{"formula": "pyrite-type palladium diselenide", "case": "-1.2% [001] uniaxial strain", "xc": "rev-vdW-DF2", "atomic volume [Å^3/atom]": 20.1, "experiment": "unstrained PdSe2 (Pbca): volume 21.20 Å³/atom (diffraction)"}
{"formula": "Fe3CrO6", "sg": "R3, rhombohedral", "xc": "DFT-PBE", "formation energy from the elements [eV per atom]": -1.48}
{"formula": "AlTaO4", "sg": "Cmmm", "case": "+5.4% shear strain between [100] and [001]", "xc": "DFT-PBE", "mean nearest-neighbour (NN) spacing [Å]": 1.932, "minimum first-shell coordination distance d_min of Ta [Å]": 1.985, "longest Ta–neighbour distance in the first coordination sphere [Å]": 2.001}
{"formula": "TlI (thallium monoiodide)", "case": "atomically thin sheet", "xc": "DFT (LDA)", "remark": "without LO-TO splitting", "highest Γ-point phonon frequency [cm^-1]": 93}
{"formula": "CdEuGeSe4", "sg": "Ama2, orthorhombic", "xc": "PBE+U", "magnetic moment per atom [μ_B/atom]": 1.00}
{"formula": "CsPbBr2I", "sg": "P4/mmm", "case": "+0.8% biaxial strain in the (100) plane", "xc": "PET-OMat-S (machine-learned potential)", "lowest optical phonon frequency at Γ (imaginary shown as negative) [cm^-1]": -27.39}
{"formula": "cotunnite-type ZrO2", "sg": "Pnma", "xc": "MACE-MPA-0 (machine-learned potential)", "atomic volume [Å^3/atom]": 10.6, "experiment": "ZrO2 (P21/c): volume 11.73 Å³/atom (298 K, diffraction)"}
{"formula": "Mo2WZrN4", "sg": "P-3m1, trigonal", "xc": "PET-OMat-S (machine-learned potential)", "lowest optical phonon frequency at Γ (imaginary shown as negative) [cm^-1]": 97.18}
{"formula": "Sn2CGe", "sg": "P3m1, trigonal", "xc": "DFT-PBE", "lattice parameter a [Å]": 3.953, "c-axis lattice parameter [Å]": 6.712, "D_calc [g/cm³]": 5.887, "mean nearest-neighbour (NN) spacing [Å]": 2.349, "minimum first-shell coordination distance d_min of Ge [Å]": 2.571, "longest Ge–neighbour distance in the first coordination sphere [Å]": 2.688}
{"formula": "ordered In0.75Ga0.25P", "sg": "P-43m, cubic", "xc": "DFT-HSE06", "theoretical band-gap energy [eV]": 1.88, "experiment": "In0.75Ga0.25P (P63mc): band gap 1.6 eV (nanostructure, 10 K, photoluminescence assigned to band-to-band emission)"}
{"formula": "Mn3Li5Si2O10", "sg": "P1, triclinic", "xc": "DFT-r2SCAN", "theoretical E_g sampled on the k-grid (possibly larger than the full-zone gap, set to 0 when less than 0.1 eV) [eV]": 0.84}
{"formula": "WTiN2", "sg": "R-3m, rhombohedral", "case": "constrained to the TiNbN2 lattice", "xc": "MACE-MPA-0 (machine-learned potential)", "lowest optical phonon frequency at Γ (imaginary shown as negative) [cm^-1]": -130.0}